Simulation summary

r²SCAN run on MoTiN₂ (space group P3̄m1, trigonal) finished: formation energy = -1.1 eV per atom
SevenNet-0 (machine-learned potential) run on TaLi₅O₅ (space group C2/m, monoclinic) finished: volume = 10 Å³ per atom
GGA-PBEsol run on ordered Si₀.₅Sn₀.₅ (space group Cm, monoclinic), +1.5% shear deformation between [100] and [010] finished: energy relative to the unstrained cell = 0.568 meV/atom, shear stress = 0.463 GPa
r²SCAN run on beta-Zn2P2O7 (space group C2/m), at 3 GPa finished: electron effective mass = 0.44 electron masses
PW91 run on ZrSrTe₃ (space group P6₃/mmc, hexagonal) finished: computed band gap = 0.0 eV
GGA-PBEsol run on vacancy-ordered double perovskite cesium hexaiodotellurate, -1% [111] uniaxial strain finished: mean electronic relative permittivity = 6.002, long-wavelength refractive index (mean over directions) = 2.450
LDA run on RhFe₃N (space group Pm3̄m, cubic) finished: volume = 10 Å³ per atom
GGA-PBEsol run on TiWO₄ (space group Cmmm, orthorhombic) (remark: doubtful: it includes the strain energy of another functional's geometry) finished: formation energy = -2.5 eV per atom
GGA-PBE run on ordered PbS₀.₅Se₀.₅ (space group Pmm2, orthorhombic) finished: lattice constant a = 4.314 Å, lattice constant b = 6.110 Å, lattice constant c = 4.356 Å, density = 7.600 g/cm³, mean distance to the nearest neighbour = 2.968 Å
LDA run on Sn₄Au (space group Ccce, orthorhombic) finished: volume = 24 Å³ per atom; vs experiment: Sn4Au (Aea2): volume = 24.84 Å³/atom (diffraction)
GGA-PBE run on matlockite-type BaFCl (space group P4/nmm), +1.6% biaxial strain in the (001) plane finished: strain normal to the (001) plane = -1.770 %
HSE06 run on Cr₂HfBaO₇ (space group Imma, orthorhombic) finished: largest spin moment on one atom = 1.879 μB
GGA-PBEsol run on Cu₃S₂ (space group P4mm, tetragonal) finished: computed band gap = 0.0 eV
SevenNet-0+D3(BJ) (machine-learned potential) run on Hf₂SrSnO₆ (space group Amm2, orthorhombic) finished: formation energy = -3.1 eV per atom
rev-vdW-DF2 run on SnPbCl₄ (space group R3̄m, rhombohedral) finished: bulk modulus = 19 GPa
GGA-PBE run on SnGeSi₄ (space group C222₁, orthorhombic) (remark: doubtful: it includes the strain energy of another functional's geometry) finished: energy relative to the Imm2 order = -6.756 meV/atom
SevenNet-0 (machine-learned potential) run on Al₂B₃N₅ (space group R3m, rhombohedral), +1.5% [0001] uniaxial strain finished: energy relative to the unstrained cell = 3.304 meV/atom, uniaxial stress, positive in tension = 8.977 GPa
PET-OMat-S (machine-learned potential) run on Si5C3Ge2 (space group Imm2), +3% biaxial strain in the (001) plane finished: volume = 15 Å³ per atom
r²SCAN+D3(BJ)-ATM run on GaAlIn₂Sb₃As (space group Cm, monoclinic) finished: formation energy = -0.3 eV per atom
CHGNet 0.3.0 (machine-learned potential) run on m-Ni₄B₃, biaxially strained by -1% in the (100) plane finished: energy relative to the unstrained cell = 0.708 meV/atom, mean in-plane stress, positive in tension = -0.955 GPa
HSE06@PBE run on MgZn2Se3 (space group P3m1), on the lattice of MgZn2S3 finished: computed smallest direct gap = 3.236 eV
r²SCAN run on ZrGeTe (space group P4/nmm, tetragonal) finished: shear modulus (Hill average) = 35.73 GPa, Young's modulus (Hill average) = 83.20 GPa, elastic constant C11 = 170.9 GPa, elastic constant C12 = 39.11 GPa, elastic constant C13 = 19.64 GPa, elastic constant C33 = 24.76 GPa
GGA-PBEsol run on TiWSi₂ (space group Pmc2₁, orthorhombic) finished: longest distance from W to its first shell of neighbours = 2.592 Å
GGA-PBEsol run on ScP (space group P63mc), on the lattice of InP finished: elastic constant C11 = 79.87 GPa, elastic constant C12 = 61.41 GPa, elastic constant C13 = 63.38 GPa, elastic constant C33 = 51.02 GPa, elastic constant C44 = 10.78 GPa
GW (G₀W₀@PBE) run on In₂GaBN₄ (space group Cm, monoclinic), under 6 GPa pressure finished: computed smallest direct gap = 0.976 eV
GGA-PBEsol run on silicon dioxide (space group C222₁, orthorhombic), +2% [001] uniaxial strain finished: volume = 16 Å³ per atom; vs experiment: unstrained SiO2 (C2221): volume = 15.08 Å³/atom (diffraction)
GGA-PBE run on Mg₂SO₄ (space group P2/c, monoclinic) finished: density = 2.128 g/cm³, mean distance to the nearest neighbour = 1.667 Å, lattice constant a = 5.950 Å, lattice constant b = 4.548 Å, lattice constant c = 8.360 Å, β of the conventional cell = 93.48 °
GGA-PBE run on NbPb₂AlO₆ (space group Amm2, orthorhombic), 67% unlike-species pairs, Amm2 ordering finished: hole mass (harmonic mean over directions) = 0.568 m_e, energy relative to the Pmm2 order = 16.83 meV/atom, shear modulus (Hill average) = 41.51 GPa, Young's modulus (Hill average) = 113.8 GPa, highest zone-centre vibration of the computed cell = 802.5 cm⁻¹, Poisson's ratio (Hill average) = 0.370
PBE+D3 run on zinc germanium nitride (space group R3̄m, rhombohedral) finished: bulk modulus = 199 GPa
WC run on Ca2PbTiO6 (space group I4/m) (remark: doubtful: it includes the strain energy of another functional's geometry) finished: formation energy = -2.4 eV per atom
GW (G₀W₀@LDA) run on ReO3-type tungsten(VI) oxide, -1% [001] uniaxial strain finished: computed smallest direct gap = 2.397 eV; vs experiment: unstrained WO3 (P21/c): smallest direct gap = 3.5 eV (direct optical gap, photoelectrochemical)
SevenNet-0 (machine-learned potential) run on tin(IV) selenide, atomically thin sheet, in-plane ε_xx = ε_yy = +2% (remark: without LO-TO splitting) finished: highest zone-center phonon = 182 cm⁻¹